DFT-PBE predicts that GaSc2BiN4 [C2/m, monoclinic] has a theoretical min. direct gap of 1.774 eV.

DFT-r2SCAN gives PtBaSi3 [I4mm, tetragonal] (remark: without LO-TO splitting) an ω_max(Γ) of 349 cm⁻¹.

rev-vdW-DF2 gives hexagonal BN (+1.6% uniaxial strain along [1-100]) (remark: doubtful) a hole conductivity effective mass (directional harmonic mean) of 0.975 m₀.

DFT-PBE predicts that Ti2MoGeSi5 [Cm] (on the lattice of MoW2GeSi5) has a density of states within about 0.2 eV of the Fermi energy of 0.485 states/eV per atom.

DFT-PBEsol gives GaAl2BP4 [Pmm2] an atomic volume of 18 Å^3/atom.

HSE06@PBE predicts that Ga3AlO6 [Cm] (+2% uniaxial strain along [010], other dimensions held) has a theoretical min. direct gap of 4.332 eV. In experiments on Al0.5Ga1.5O3 (alloy, monoclinic beta, C2/m), the band gap is 5.15 eV (film, XPS energy loss onset).

PET-MAD-S 1.6 (machine-learned potential) predicts that CuAl [Imma, orthorhombic] has a formation energy from the elements of -0.1 eV atom⁻¹. When CuAl (η2, C2/m) is measured, the formation enthalpy is -0.207 eV/atom.

DFT-PBEsol predicts that Ga3AlP3As [R3m] (-4.5% biaxial strain in the (11-20) plane, other dimensions held) has an average nearest-neighbor distance of 2.288 Å, a minimum distance from As to its nearest neighbors of 2.336 Å and a longest As–neighbour distance in the first coordination sphere of 2.361 Å.